Computed values

r²SCAN gives the (103) surface of Zr3SiO8 (space group I-42m) a surface energy of 1.5 J/m².
r²SCAN+rVV10 predicts that RhIn13Bi13 (space group R3) has a magnetic moment of 0.0 μ_B/atom.
r²SCAN gives NiCr3Ru4(BO3)8 (space group P-1, #2) (remark: the magnetic order is undecided) a maximum on-site magnetic moment of 2.44 μB, a saturation magnetization of 0.00 T, a magnitude of the spin polarization at the Fermi level of 100 % and an energy change from FM to the most stable non-FM ordering of -14 meV per magnetic atom.
When CaSnO3 (Pnma) is measured, the band gap is 4.4 eV (powder, diffuse reflectance). HSE gives CaSnO3 (space group Pnma) a computed bandgap energy of 4.2 eV.
r²SCAN gives Y2VO4(AsO4) (space group I-4m2) a cell volume per atom of 13 Å³/atom.
In experiments on GeSe (Pnma), the bulk modulus is 37.9 GPa. r²SCAN+rVV10 gives GeSe (space group Cmcm) a B_0 of 29 GPa.
r²SCAN+rVV10 gives cesium copper sulfide (CsCuS) (space group Pnma, #62) a shear elastic modulus of 13 GPa and an E-modulus of 35 GPa.
r²SCAN gives Ba3W2O9 (space group R-3c) a hole polaron level above the VBM of 2.22 eV and a self-trapping energy for holes of 0.82 eV.
r²SCAN predicts that strontium zinc oxide (Sr2Zn3O5) (space group Immm, #71) has a magnetic moment of 0.0 μ_B/atom.
r²SCAN predicts that Zn2Ge2AsP3 (space group C2, #5) has a mass density of 4.49 g cm⁻³, an energy relative to competing phases of 3 meV per atom and a cohesive energy of 3.23 eV per atom.
r²SCAN predicts that intermetallic Ru5OsAl7 (space group I4mm, #107) has a mass density of 8.43 g cm⁻³, an energy relative to competing phases of 16 meV per atom, a cohesive energy of 5.66 eV per atom and an electronic density of states at the Fermi level N(E_F) of 0.62 per eV per atom.
In the lab, InPO4 (Cmcm) shows a volume of 11.75 Å³/atom (diffraction). r²SCAN gives indium phosphate (space group Imma, #74) a cell volume per atom of 14 Å³/atom.
r²SCAN+U+rVV10 gives the (11-1) surface of FeO (space group I4/mmm) a surface energy of 1.0 J/m².
r²SCAN predicts that copper hafnium tantalum oxide (Cu3HfTa3O12) (space group R-3, #148) has a cell volume per atom of 11 Å³/atom.
r²SCAN+rVV10 predicts that SnOF2 (space group Pnma, #62) has a ΔH_f of -2.3 eV per atom.
GGA-PBEsol predicts that scandium hafnium nitride (Sc6Hf2N7) (space group P-3m1, #164) has a mass density of 6.73 g cm⁻³, an energy relative to competing phases of 37 meV per atom and an electronic density of states at the Fermi level N(E_F) of 0.20 per eV per atom.
r²SCAN+rVV10 gives the (151) surface of LaGaSb2 (space group C2221) a surface energy of 0.9 J/m².
r²SCAN predicts that Er4BiSb3 (space group Pm-3m) has a mass density of 8.81 g cm⁻³, an energy relative to competing phases of 3 meV per atom and an electronic density of states at the Fermi level N(E_F) of 0.10 per eV per atom.
HSE predicts that potassium aluminum antimonide (KAlSb4) (space group Pnma, #62) has a computed bandgap energy of 0.8 eV.
HSE gives GdY2Sc3O6(O2)3 (space group Cm) a computed bandgap energy of 3.9 eV.
r²SCAN predicts that titanium cobalt tin telluride (Ti2Co2SnTe) (space group I-42d, #122) has a cell volume per atom of 17 Å³/atom.
r²SCAN gives CaPtSiO5 (space group P-1) a shear elastic modulus of 56 GPa and an E-modulus of 144 GPa.
r²SCAN gives magnesium beryllium telluride (Mg3Be4Te7) (space group P2_1, #4) a shear elastic modulus of 24 GPa and an E-modulus of 63 GPa.
Measurements on Ca3N2 (α, anti-bixbyite, Ia-3) find a band gap of 1.55 eV. HSE gives Ca3N2 (space group C2/m) a computed direct band gap of 1.51 eV.
G0W0 with spin-orbit coupling gives K7Hg4TlTe4 (space group P-43m) a computed bandgap energy of 1.8 eV.
an estimate of Ce³⁺'s light (PBEsol ΔSCF and a learned potential's force constants) gives olivine-type Ca2SiSe4 a predicted Stokes shift ΔS of the Ce³⁺ activator of 0.41 eV and an estimated FWHM of each of the two Ce³⁺ emission bands at 300 K of 245 meV.
HSE gives GdSnI8O23Cl (space group P1, #1) a computed bandgap energy of 3.8 eV.
r²SCAN+U gives NiAlO(AsO4) (space group P-1, #2) a shear elastic modulus of 84 GPa and an E-modulus of 209 GPa.
r²SCAN predicts that scandium gallium oxide (Sc3GaO6) (space group R-3, #148) has a cell volume per atom of 11 Å³/atom.
r²SCAN, against HSE06's band edges predicts that the H interstitial in sodium rhodium sulfide (NaRhS2) (space group P-3m1, #164) has a donor level below the CBM of 0.88 eV, an acceptor transition level relative to the valence band maximum of 1.59 eV, an ionisation energy of the defect's deepest level with respect to the closer band edge of 0.88 eV and a formation energy of H_i⁺ at the VBM relative to H2 gas of 0.85 eV.
r²SCAN gives Cu24Al7Sn (space group Imm2) a magnetic moment of 0.0 μ_B/atom.
r²SCAN+rVV10 predicts that RbAl7O2N6 (space group Cmc2_1, #36) has a B_0 of 137 GPa.